{"compound": "BAs", "space_group": "#187", "measured": "BAs (F-43m): volume = 13.63 Å³/atom (diffraction)", "method": "DFT (LDA)", "volume per atom [Å3/atom]": 17.6}
{"compound": "In2TlP3", "space_group": "#156", "system": "+3% uniaxial strain along [1-100]", "method": "DFT (PBEsol)", "volume per atom [Å3/atom]": 26.3}
{"compound": "Mg7ZnSe8", "space_group": "Cmmm", "method": "MACE-MPA-0 (machine-learned potential)", "volume per atom [Å3/atom]": 20.7}
{"compound": "RuTiO3", "space_group": "#161", "method": "DFT (PBE)", "volume per atom [Å3/atom]": 10.4}
{"compound": "Ga5PAs4", "space_group": "I-4", "system": "+0.75% biaxial strain in the (001) plane", "method": "DFT (PBE)", "volume per atom [Å3/atom]": 23.3}
{"compound": "Ag3PS3", "space_group": "#161", "method": "DFT (r2SCAN)", "volume per atom [Å3/atom]": 21.1}
{"compound": "SnGaIr2", "space_group": "#187", "method": "PET-OMAD-S (machine-learned potential)", "volume per atom [Å3/atom]": 17.7}
{"compound": "CuPt-ordered In0.5Ga0.5Sb", "system": "-0.75% biaxial strain in the (0001) plane", "method": "PET-OMat-S (machine-learned potential)", "volume per atom [Å3/atom]": 33.0}
{"compound": "AlTlNi6N2", "space_group": "#123", "system": "+1.5% biaxial strain in the (001) plane", "method": "DFT (PBEsol)", "volume per atom [Å3/atom]": 11.0}
{"compound": "Si8C7Ge", "space_group": "Pm", "method": "DFT (PBE)", "volume per atom [Å3/atom]": 11.5}
{"compound": "VTa3O10", "space_group": "#6", "system": "at 10 GPa", "method": "DFT (PBEsol)", "volume per atom [Å3/atom]": 12.8}
{"compound": "LaYO3", "space_group": "R-3c", "system": "at 3 GPa", "method": "DFT (PBEsol)", "volume per atom [Å3/atom]": 14.8}